[HSE06+D3(BJ)] In3AlS6 (Cm) (remark: without LO-TO splitting): highest zone-center phonon frequency = 556 cm-1
[hybrid DFT (HSE06)] Al2As3In2Sb (P-4m2, #115), under uniaxial strain of +1.5% in the [001] direction (remark: without LO-TO splitting): highest zone-center phonon frequency = 359 cm-1
[PET-MAD-S 1.6 (machine-learned potential)] K3NaSe4Zn2 (Cm, #8) (remark: without LO-TO splitting): highest zone-center phonon frequency = 225 cm-1
[MACE-MPA-0 (machine-learned potential)] CrHf4 (I4/m, #87), at the lattice parameters of Hf4W (remark: without LO-TO splitting): highest zone-center phonon frequency = 147 cm-1
[rVV10] S3Se3TiZr2 (P3m1, #156), at the lattice parameters of HfZr2S3Se3 (remark: without LO-TO splitting): highest zone-center phonon frequency = 309 cm-1
[HSE06+D3] TeCl3 (Cm) (remark: without LO-TO splitting): highest zone-center phonon frequency = 341 cm-1
[DFT (PBEsol)] CFLuN2 (Cmcm, #63) (remark: without LO-TO splitting): highest zone-center phonon frequency = 2105 cm-1
[hybrid DFT (HSE06)] CsHSn (Ama2, #40) (remark: without LO-TO splitting): highest zone-center phonon frequency = 1569 cm-1
[r²SCAN+D3(BJ)] Cs2I4Se (I4/mmm, #139), -2.4% (001) biaxial strain (remark: without LO-TO splitting): highest zone-center phonon frequency = 142 cm-1
[DFT (PBEsol)] BaCaSr2Te4 (Cmmm, #65) (remark: without LO-TO splitting): highest zone-center phonon frequency = 177 cm-1
[DFT (PBEsol)] strontium hafnate (Imma, #74) (remark: without LO-TO splitting): highest zone-center phonon frequency = 808 cm-1
[r²SCAN+D3(BJ)] 2H-tantalum disulfide (P63/mmc, #194), -3% (0001) biaxial strain (remark: without LO-TO splitting): highest zone-center phonon frequency = 414 cm-1; vs expt.: unstrained TaS2 (2H, P63/mmc): highest zone-centre phonon 400 cm⁻¹ (Raman spectroscopy)
[DFT (PBEsol)] Nb10FeRe (I4/mmm) (remark: without LO-TO splitting): highest zone-center phonon frequency = 249 cm-1
[DFT (LDA)] Pb4GeSn3 (Cmm2), +3.6% uniaxial strain along [001] (remark: without LO-TO splitting): highest zone-center phonon frequency = 192 cm-1
[PET-OMat-S (machine-learned potential)] AlLaZn3 (I4mm, #107) (remark: without LO-TO splitting): highest zone-center phonon frequency = 287 cm-1
[HSEsol] Nb4V (C2/m, #12) (remark: doubtful: it relaxed to a cell whose proportions differ from the given one's by over 8%; without LO-TO splitting): highest zone-center phonon frequency = 215 cm-1